Computed values

Compound  Space group  System  Theory  Remark  Result  measured
rhombohedral Y$_2$O$_3$  R$\bar{3}$c  -  SevenNet-0 (machine-learned potential)  -  bulk modulus K 138 GPa  Y2O3 (Ia-3): bulk modulus = 146 GPa (powder, equation of state)
trigonal MoTaN$_2$  P$\bar{3}$m1  -  GGA-PBE  -  formation energy per atom -0.67 eV/atom  -
NaSc3HgSb2As2  Cmm2  -  vdW-DF-C09  doubtful: it includes the strain energy of another functional's geometry  alloy formation enthalpy from the P$\bar{4}$3m parent compounds NaSc$_3$HgSb$_4$ and NaSc$_3$HgAs$_4$ -1.796 meV atom⁻¹  -
hexagonal Tl$_3$Hf$_4$  P6/mmm  -  SCAN  doubtful: it includes the strain energy of another functional's geometry  formation energy per atom 0.06 eV/atom  -
tetragonal FeVN$_2$  P$\bar{4}$m2  Mn$_{V}$, 1 in every 8 substituted  GGA-PBEsol  doubtful  cell spin magnetic moment 0.856 μB  -
orthorhombic BiAgCs$_2$  Cmcm  -  PBE+D3(BJ)  -  hole eff. mass (directional harmonic avg.) 3.709 m₀  -
Pb3Sn2SeTe4  I4mm  -  AM05  doubtful: the gap is so narrow that the bands may be crossed or inverted  computed band gap E$_g$ 0.08 eV  -
rammelsbergite (NiAs2)  Pnnm  -  GGA-PBE  -  mean atomic volume 16.9 Å³ per atom  volume = 16.29 Å³/atom (diffraction)
MnTiSb2  P-3m1  (11-20) surface, 8.0 Å film  GGA-PBE  -  magnetization M 1.02 μB per atom  -
siderite (FeCO3)  R-3c  B substituting for C, 25% B  r²SCAN  -  average DOS within approximately ±0.4 eV of the Fermi level 0.499 states/eV per atom; spin polarization near the Fermi level -100 %; cell spin magnetic moment 17 μB; largest atomic spin magnetic moment 3.917 μB  -
ScGa3In2N6  Pm  -  PET-OMat-S (machine-learned potential)  -  largest normal-mode wavenumber at the simulation cell's Brillouin-zone center 631.6 cm^-1  -
InGa2Al2As5  Cm  -  PBE0@PBE  -  computed band gap E$_g$ 1.81 eV  -
orthorhombic HfSnGeSiO$_8$  Imm2  -  WC  -  computed band gap E$_g$ 1.93 eV  -
tetragonal Co$_3$Pt$_4$Fe  P$\bar{4}$m2  -  GGA-PBE  -  computed band gap E$_g$ 0.00 eV  -
Ga2SeS  -  neutral S vacancy in a sheet, 32-atom cell  PBE+D3  -  ionization potential 5.64 eV  -
tetragonal WMoO$_6$  P4mm  vanadium at the tungsten position, 1 in every 4 substituted  GGA-PBE  doubtful  cell spin magnetic moment 0.110 μB; largest atomic spin magnetic moment 0.012 μB  -
orthorhombic TiHfAl$_4$O$_{10}$  Amm2  N$_{O}$ (next to 2 Al and 2 Hf), doped with 5% nitrogen  r²SCAN  -  cell spin magnetic moment 0.999 μB; largest atomic spin magnetic moment 0.525 μB  -
monoclinic Pt$_3$S$_2$Se$_4$(0 1 0) slab  C2/m  t$_{film}$ = 11.1 Å  GGA-PBEsol  -  average nearest-neighbor distance 2.390 Å; film thickness measured between the outermost atomic centers 9.348 Å; min. internuclear distance 2.313 Å  -
cadmium magnesium chloride CdMgCl4  C2/m, no. 12  two-dimensional crystal, 5 layers  PBEsol+D3(BJ)  -  ionization potential 7.93 eV  -
hexagonal CrTiB$_4$  P6/mmm  C$_{B}$, doped with 25% carbon  WC  -  average DOS within approximately ±0.4 eV of the Fermi level 0.468 states/eV per atom; spin polarization near the Fermi level 47.94 %; cell spin magnetic moment 2.527 μB; largest atomic spin magnetic moment 2.219 μB  -
tetragonal Co$_2$B(1 0 1) slab  I4/mcm  t$_{film}$ = 6.5 Å  PET-OMat-S (machine-learned potential)  -  E$_{surf}$ 2.67 J/m2  -
Sn3PbS4  Pm-3m  -  SevenNet-0 (machine-learned potential)  -  modulus of rigidity (Hill average) 20.25 GPa; Hill-averaged Young's modulus 53.90 GPa; polycrystalline Poisson's ratio ν (Hill average) 0.331; longitudinal acoustic velocity (polycrystalline average) 3.772 km s⁻¹; transverse acoustic velocity v$_T$ in polycrystalline form 1.895 km s⁻¹; θ$_D$ from elastic constants 215.1 K  -
monoclinic Ga$_3$PAsSb  Cm  -  PET-OMAD-S (machine-learned potential)  -  softest optical mode frequency at q = 0 (negative if unstable) 65.07 cm^-1  -
L10 PdNi  P4/mmm  (110) surface, 7.5 Å film  r2SCAN+rVV10  -  workfunction 4.96 eV  -